orthorhombic CdS2SeZn2 in Imm2, #44 was studied in HSE06@PBE, where its computed band gap equals 2.21 eV.
hexagonal MoTe4Ti in P-6m2, #187 (-1.5% biaxial strain in the (0001) plane) was studied in rev-vdW-DF2, where its strain normal to the (0001) plane equals 1.492 %.
Within DFT-PBEsol, orthorhombic Cu2Ni in Immm, #71 is found to have a volume of 11.0 Å³ per atom.
Within DFT-PBEsol, fluorite-type CoSi2 in Fm-3m (+3% biaxial strain in the (001) plane) is found to have a computed band gap of 0.00 eV.
rock-salt lithium hydride was studied in PET-MAD-S 1.6 (machine-learned potential), where its volume equals 8.0 Å³ per atom. Experiment gives it a volume of 8.16 Å³/atom (diffraction).
orthorhombic lead difluoride (+0.5% biaxial strain in the (010) plane) was studied in DFT-PBEsol (remark: without LO-TO splitting), where its highest zone-center phonon frequency equals 348 cm⁻¹. Experimentally, unstrained PbF2 (Fm-3m) has a highest zone-centre phonon of 257 cm⁻¹ (300 K, Raman scattering).
Cu2InAlO4 in P-3m1 was studied in DFT-PBEsol (remark: without LO-TO splitting), where its highest zone-center phonon frequency equals 748 cm⁻¹.
2H-CuInO2 in P63/mmc (-1.6% biaxial strain in the (11-20) plane) was studied in DFT-PBEsol, where its volume equals 13.5 Å³ per atom. Experimentally, unstrained CuInO2 (R-3m) has a volume of 13.60 Å³/atom (diffraction).
3C-SiC in F-43m was studied in DFT-PBEsol (remark: doubtful: it includes the strain energy of another functional's geometry), where its formation energy equals -0.27 eV per atom. Experiment gives SiC (F-43m) a formation enthalpy of -65.3 kJ/mol, or -0.338 eV/atom (β, cubic, 298 K).
Within DFT-PBE, rhombohedral CdO2Zn in R3m, #160 (+1% biaxial strain in the (0001) plane) is found to have an energy relative to the unstrained cell of 1.266 meV/atom and a mean in-plane stress, positive in tension of 1.494 GPa.
rhombohedral MgO6Si2Zn in R3, #146 (+1% biaxial strain in the (10-10) plane) was studied in DFT-PBEsol, where its volume equals 9.1 Å³ per atom.
Within DFT-PBEsol, orthorhombic NbO8V3 in Pmmm, #47 is found to have a lattice constant a of 2.883 Å, a lattice constant b of 6.506 Å, a lattice constant c of 6.545 Å, a density of 5.055 g/cm³, a mean distance to the nearest neighbour of 1.934 Å and a shortest distance from O to its first shell of neighbours of 1.917 Å.
Within DFT-HSE06, a 2D form of BiSbSe2Te (+2% uniaxial strain along a shortest lattice vector) (remark: doubtful) is found to have an electron affinity of 4.74 eV.
orthorhombic Ge2HfO8Zr in Cmm2, #35 was studied in DFT-PBE, where its density equals 6.628 g/cm³, its mean distance to the nearest neighbour equals 1.956 Å, its lattice constant a equals 6.614 Å, its lattice constant b equals 6.623 Å, its lattice constant c equals 6.211 Å and its mean distance from the Ge site to its 6 nearest neighbours equals 1.947 Å.
Within DFT-PBE, rhombohedral Al2AsSb in R3m, #160 (+2.4% biaxial strain in the (10-10) plane, other dimensions held) is found to have a lowest optical phonon at the zone centre (negative if imaginary) of 63.00 cm⁻¹.
orthorhombic Cu5IrTi3W in Amm2, #38 (at 2 GPa) was studied in WC, where its computed band gap equals 0.00 eV.
Within MACE-MPA-0 (machine-learned potential), half-Heusler BiNiY in F-43m, #216 is found to have a longitudinal speed of sound in a polycrystal of 4.394 km/s, a transverse speed of sound in a polycrystal of 2.446 km/s and an elastic Debye temperature of 285.5 K.
Within PBE+D3(BJ), hexagonal zinc tin nitride in P-6m2, #187 is found to have a density of 5.956 g/cm³, a mean distance to the nearest neighbour of 1.990 Å, a lattice constant a of 3.447 Å, a lattice constant c of 5.748 Å and a mean distance from the Sn site to its 3 nearest neighbours of 1.990 Å.
Within TPSS, AsCNb2 MAX phase in P6_3/mmc, #194 (-0.75% biaxial strain in the (0001) plane) is found to have a density of states within about 0.2 eV of the Fermi level of 0.364 states/eV per atom.
Within DFT-PBE, tetragonal MoO9Re2 in I4/mmm, #139 (I4/mmm order with 67% unlike pairs) is found to have a volume of 13.6 Å³ per atom.
Within DFT-PBE, InGa3Al2N6 in Cm is found to have a hole mass (harmonic mean over directions) of 0.586 m_e.
Within DFT-PBE, monoclinic NiPtSi4Zr2 in Pm, #6 (+2% biaxial strain in the (001) plane, other dimensions held) is found to have a density of states within about 0.2 eV of the Fermi level of 0.320 states/eV per atom, an energy relative to the unstrained cell of 12.36 meV/atom and a mean in-plane stress, positive in tension of 6.162 GPa.
Ge3Si3N8 in R-3m was studied in DFT-PBE, where its lattice constant a equals 5.704 Å, its lattice constant c equals 13.96 Å, its density equals 5.244 g/cm³, its mean distance to the nearest neighbour equals 1.853 Å, its shortest distance from N to its first shell of neighbours equals 1.791 Å and its longest distance from N to its first shell of neighbours equals 2.003 Å.
Within HSE06@PBE, SnF4 in I4/mmm is found to have a computed smallest direct gap of 5.688 eV.
IrPt2NiAl4 in Pmm2 (on the lattice of IrCo2NiAl4) was studied in DFT-r2SCAN, where its computed band gap equals 0.00 eV.
rhombohedral indium(II) telluride in R3m, #160 was studied in PBE+D3+SOC (remark: doubtful: the gap is so narrow that the bands may be crossed or inverted), where its computed smallest direct gap equals 0.130 eV. Experimentally, InTe (tetragonal TlSe-type, I4/mcm) has a band gap of 0.4 eV (77 K, scanning tunnelling spectroscopy).
Within DFT-PBEsol, a 2D form of zirconium(IV) selenide is found to have a lowest optical phonon at the zone centre (negative if imaginary) of 103.3 cm⁻¹.
Within DFT-PBE, tetragonal B4CCo10Te in I422, #97 (-1% biaxial strain in the (001) plane) is found to have a density of states within about 0.4 eV of the Fermi level of 0.953 states/eV per atom, a spin polarisation near the Fermi level of -22.32 %, a largest spin moment on one atom of 0.412 μB, an energy relative to the unstrained cell of 2.263 meV/atom and a mean in-plane stress, positive in tension of -3.700 GPa.
monoclinic Co5Ge2Si3 in C2/m, #12 (+1.5% biaxial strain in the (001) plane) was studied in DFT-PBEsol, where its lattice constant a equals 12.93 Å, its lattice constant b equals 3.916 Å, its lattice constant c equals 4.757 Å, its density equals 7.759 g/cm³, its mean distance to the nearest neighbour equals 2.334 Å and its shortest distance from Ge to its first shell of neighbours equals 2.311 Å.
matlockite-type CaClF (at 2.5 GPa) was studied in PET-OMat-S+D3(BJ) (machine-learned potential), where its volume equals 16.4 Å³ per atom. Experiment gives CaClF (P4/nmm) at ambient pressure a volume of 17.23 Å³/atom (diffraction).
Within PBE+U, hexagonal Ba3O9Ru2V in P6_3/mmc, #194 is found to have a largest spin moment on one atom of 1.360 μB.
Within LAK, Hf3Ti2N5 in I4/mmm is found to have a formation energy of -1.82 eV per atom.